DFT results

LiSe2Ti (P-3m1, no. 164), at a pressure of 4 GPa | PET-OMat-S (machine-learned potential) | Hill-averaged shear modulus GH 41.79 GPa | E_VRH 103.5 GPa | single-crystal elastic constant C11 120.8 GPa | single-crystal elastic constant C12 35.17 GPa | single-crystal elastic constant C13 43.35 GPa | single-crystal elastic constant C33 106.4 GPa
Co2Lu3Zn (P4/mmm, no. 123) | HSE (remark: doubtful) | single-crystal elastic constant C44 56.24 GPa | Voigt-Reuss-Hill Poisson ratio ν_VRH 0.206 | longitudinal acoustic velocity (polycrystalline average) 3.724 km s⁻¹ | transverse elastic wave velocity in the polycrystal 2.267 km s⁻¹ | Debye characteristic temperature from elastic data 274.7 K
Sr2Ca2AsBiO (I4mm) | GGA-PBEsol | threshold energy for strong absorption (10 per micrometer) 1.907 eV | 589 nm reflectivity 36.71 % | n(589 nm) 3.845 | k at 589 nm 0.908 | n(193 nm) 1.188 | k at 193 nm 1.751
Pb3Se4 (Pbam, no. 55) | mBEEF (remark: doubtful: it includes the strain energy of another functional's geometry) | E_f -0.3 eV per atom
FeGaZn (Pmmm, no. 47) | DFT-LDA | D(E) averaged from about 0.2 eV below to about 0.2 eV above EF 0.585 states/eV per atom | average electron speed at the Fermi level 3.807 10⁵ m/s | spin polarization around the Fermi energy -37.05 % | maximum local spin moment 1.119 Bohr magnetons
AgCaGa3 (I4mm, no. 107), with the lattice vectors of BaAgGa3 | SCAN+rVV10 | D(E) averaged from about 0.2 eV below to about 0.2 eV above EF 0.358 states/eV per atom
Al5N3O3 (Pmm2, no. 25) | HLE16 | electron effective mass 0.43 m_0
Fe3Ge4TiY2 (C222, no. 21) | vdW-DF2 | magnetic moment per atom 0.4 μB/atom
CdTe (R3m) | r²SCAN | atomic volume 35 Å³ per atom; vs observed: CdTe (F-43m): volume 34.01 Å³/atom (diffraction)
CrLa2MgO6 (R-3, no. 148), (0001) biaxial strain, ε = +0.8% | r²SCAN | atomic volume 12 Å³ per atom
Ti2CrCoPt2Al2 (Pmmm), +1.5% uniaxial strain along [100] | PET-OMat-S (machine-learned potential) | atomic volume 14 Å³ per atom
Co4PtTi5 (P4/mmm, no. 123) | GGA-PBEsol (remark: doubtful) | magnetic moment per atom 0.2 μB/atom
TaCoNiPt (F-43m) | HSE12s | atomic volume 13 Å³ per atom
BaClSe (C2/m, no. 12) | r²SCAN | calculated Eg^dir 2.265 eV
Al5GeIr4 (Cmmm, no. 65) | r²SCAN | atomic volume 14 Å³ per atom
F5ScSr (Immm, no. 71) | PET-MAD-S 1.6 (machine-learned potential) (remark: without LO-TO splitting) | ω_max(Γ) 541 cm^-1